Calculated properties

Within DFT-HSE06, a nanosheet of Sn₂PtSSe₅ [Cm, no. 8] (2 layers) is found to have a computed smallest direct gap of 2.052 eV.

PbSe [Cmcm, no. 63] was studied in DFT-PBE, where its computed smallest direct gap equals 0.742 eV. Experiment gives PbSe (rocksalt, Fm-3m) a smallest direct gap of 0.29 eV (300 K).

Within HSE06@PBE, a nanosheet of Ga₂TeSe [P3m1, no. 156] (3 layers) is found to have a computed smallest direct gap of 1.233 eV. In the lab, GaTe0.5Se0.5 (alloy, monoclinic, C2/m) shows a band gap of 1.8 eV (nanostructure, photoluminescence).

3C-SiC (110) (9.3 Å film, hydrogen-capped) was studied in HSE06@PBE, where its computed smallest direct gap equals 2.989 eV. When bulk SiC (cubic, F-43m) is measured, the smallest direct gap is 6.0 eV (300 K).

Within DFT-HSE06, Ge₃STe₂ (010) [Cm, no. 8] (6.1 Å film) is found to have a computed smallest direct gap of 1.012 eV.

Within DFT-PBE, AlBP₂ (112̄0) [P3m1, no. 156] (3.5 Å film) is found to have a computed smallest direct gap of 1.263 eV.

Within PBE0@PBE, the (110) surface of Zn3SO2 [Cmc21] (15.5 Å film) is found to have a computed smallest direct gap of 3.672 eV.

Ga₃P₂As (100) [I4̄m2, no. 119] (3.9 Å film) was studied in PW91, where its computed smallest direct gap equals 1.816 eV.

Within HSE06@PBE, Al₂AsSb (112̄0) [R3m, no. 160] (8.5 Å film) is found to have a computed smallest direct gap of 1.926 eV.

Within HSE06@PBE, Ge2SSe [P21/m] is found to have a computed smallest direct gap of 1.676 eV. In experiments on Ge2SSe (alloy, Pnma), the smallest direct gap is 1.38 eV (polarised absorption and photoreflectance).

Al₃P₂As (100) [Pmn2₁, no. 31] (7.9 Å film) was studied in HSE06@PBE, where its computed smallest direct gap equals 2.348 eV.

GaSb (110) (13.2 Å film) was studied in TPSS, where its computed smallest direct gap equals 0.628 eV. Measurements on bulk GaSb (zincblende, F-43m) find a band gap of 0.75 eV (300 K, direct).